{"formula": "CsPbBr2I", "sg": "P4/mmm", "case": "+1.6% uniaxial strain along [110]", "xc": "PBEsol", "lowest optical phonon at the zone centre (negative if imaginary) [cm⁻¹]": -29.39}
{"formula": "ordered Ba₀.₈Ca₀.₂ZrO₃", "sg": "Cmmm", "case": "+2% axial strain in the [001] direction", "xc": "PBE", "lattice constant a [Å]": 5.936, "lattice constant b [Å]": 29.60, "lattice constant c [Å]": 4.294, "density [g/cm³]": 5.659, "mean distance to the nearest neighbour [Å]": 2.268, "shortest distance from Ba to its first shell of neighbours [Å]": 2.923}
{"formula": "PTaO4", "sg": "Cmmm", "case": "+3% uniaxial strain along [010]", "xc": "PBEsol", "energy relative to the unstrained cell [meV/atom]": 17.95, "uniaxial stress, positive in tension [GPa]": 19.93}
{"formula": "K2SbNbO6", "sg": "P4/mmm", "xc": "PBE", "calculated smallest direct gap [eV]": 1.061}
{"formula": "monoclinic zirconium oxide", "sg": "P2₁/c", "xc": "LDA", "volume [Å³/atom]": 11, "expt.": "volume = 11.70 Å³/atom (diffraction)"}
{"formula": "MoCrS4", "sg": "P-6m2", "case": "-1.2% biaxial strain in the (0001) plane", "xc": "LDA", "calculated smallest direct gap [eV]": 0.822}
{"formula": "GeSSe", "sg": "P3m1", "xc": "r²SCAN+rVV10", "bulk modulus [GPa]": 39}
{"formula": "PbSnCTe", "sg": "R3m", "xc": "rev-vdW-DF2", "formation energy [eV/atom]": 0.5}
{"formula": "cesium molybdenum selenide (CsMo₂Se₆)", "sg": "Fd-3m", "xc": "SevenNet-0 (machine-learned potential)", "shear modulus (Hill average) [GPa]": 10.03, "Young's modulus (Hill average) [GPa]": 27.47, "elastic constant C11 [GPa]": 46.10, "elastic constant C12 [GPa]": 29.75, "elastic constant C44 [GPa]": 11.49}
{"formula": "MoSi₂C₃", "sg": "P3m1", "case": "biaxial ε∥ = +1%, (0001) plane", "xc": "PBEsol", "volume [Å³/atom]": 11}
{"formula": "calcium beryllium arsenide (CaBe₂As₂)", "sg": "P-3m1", "case": "+1% axial strain in the [0001] direction", "xc": "r2SCAN", "remark": "without LO-TO splitting", "highest zone-center phonon frequency [cm-1]": 470}
{"formula": "cobalt nickel silicide (Co₃NiSi₈)", "sg": "C2/m", "case": "biaxial ε∥ = +0.5%, (001) plane", "xc": "PBE", "calculated band gap [eV]": 0.0}
{"formula": "ordered Mg₀.₅Cd₀.₅C₆", "sg": "P6/mmm", "xc": "PET-OMAD-S (machine-learned potential)", "remark": "without LO-TO splitting", "highest zone-center phonon frequency [cm-1]": 1425}
{"formula": "Ca₂MgH₄Sb₂O₁₀", "sg": "P-1", "xc": "LDA", "remark": "doubtful: it includes the strain energy of another functional's geometry", "formation energy [eV/atom]": -2.1}
{"formula": "ordered ZnSn₀.₅Ge₀.₅O₃", "sg": "R3", "case": "biaxial ε∥ = +0.8%, (10-10) plane", "xc": "PBEsol", "mean electron effective mass [m_e]": 0.19}
{"formula": "TeN₂", "sg": "P6₃/mmc", "case": "lattice parameters set to WN₂ values", "xc": "PBEsol", "mean distance to the nearest neighbour [Å]": 1.551, "mean distance from the Te site to its 6 nearest neighbours [Å]": 2.126}